Computed values

BaNi2P8 (Imm2) by r2SCAN => frequency of the highest optical mode at q = 0 neglecting LO–TO splitting 519 1/cm, wavenumber of the softest optical phonon -38 1/cm
ScPt2Ga4 (P63/mmc) by r2SCAN => frequency of the highest optical mode at q = 0 neglecting LO–TO splitting 242 1/cm, wavenumber of the softest optical phonon 17 1/cm, ν(Sc) for oscillation in unison with its own images 188 1/cm
NiSeO4 (Cmcm) by r2SCAN+U => frequency of the highest optical mode at q = 0 neglecting LO–TO splitting 939 1/cm, strength of the most intense infrared absorption line normalised to the summed strength of all lines 29 %, IIR of the most intense line 815 km/mol per formula unit, volume-normalised total infrared band strength 40.47 km/mol per Å³, frequency of the most intense IR-active mode 746 1/cm
B1 silver chloride by r2SCAN => frequency of the highest optical mode at q = 0 neglecting LO–TO splitting 115 1/cm, strength of the most intense infrared absorption line normalised to the summed strength of all lines 100 %, IIR of the most intense line 217 km/mol per formula unit, volume-normalised total infrared band strength 5.09 km/mol per Å³, frequency of the most intense IR-active mode 115 1/cm; vs experiment: highest zone-centre phonon = 105 cm⁻¹ (290 K, far-infrared reflection)